Computed values

r2SCAN meta-GGA gives SnNi₄ (R-3m) a lowest optical phonon at the zone centre (negative if imaginary) of 81.58 cm⁻¹. r2SCAN+D3(BJ) predicts that orthorhombic silicon diselenide (Ibam) (+1.5% (001) biaxial strain) has a longest distance from Si to its first shell of neighbours of 2.281 Å and a strain normal to the (001) plane of -0.057 %. HSE06+D3 predicts that C₁₃H₁₀N₄Te₅ (C2) (-1.5% (010) biaxial strain) has a computed smallest direct gap of 2.060 eV. PBEsol+SOC gives cubic Laves phase Co₂Y (Fd-3m) a density of states within about 0.2 eV of the Fermi level of 1.321 states/eV per atom, a largest spin moment on one atom of 0.995 μB and a largest orbital moment on one atom, in size of 0.075 μB. TASK predicts that C₁₈H₁₅NO₂ (P2₁) (pressure: 1.5 GPa) (remark: doubtful: the result may have an error that comes from the set-up or the analysis) has a mean electron effective mass of 3.51 electron masses. HSE06 hybrid DFT predicts that SiSe (F-43m) (remark: doubtful: it includes the strain energy of another functional's geometry) has a formation energy of 0.55 eV per atom. r2SCAN meta-GGA gives Co2PtFe8 (C2/m) a volume of 12.1 Å³ per atom. r2SCAN meta-GGA gives Pb₄Au₄Sr₃Ba (C2/m) (lattice parameters set to BaSr₃Au₄Sn₄ values) a density of states within about 0.4 eV of the Fermi level of 0.516 states/eV per atom. DFT-LDA predicts that FeScSi (Pnma) has a density of states within about 0.4 eV of the Fermi level of 1.004 states/eV per atom. PET-OMat-S (machine-learned potential) gives Zn₂BaO₃ (Cmmm) (remark: without LO-TO splitting) a highest zone-center phonon frequency of 559 cm⁻¹. Measurements on unstrained Si (Ia-3) find a volume of 18.26 Å³/atom (diffraction). spline MEAM (force field) gives Si (Ia-3) (+3% uniaxial strain along [110]) a volume of 17.3 Å³ per atom. SCAN predicts that ZnFeMn₂C (P4/mmm) has a density of states within about 0.2 eV of the Fermi level of 0.444 states/eV per atom, a spin polarisation near the Fermi level of -5.81 % and a largest spin moment on one atom of 3.317 μB.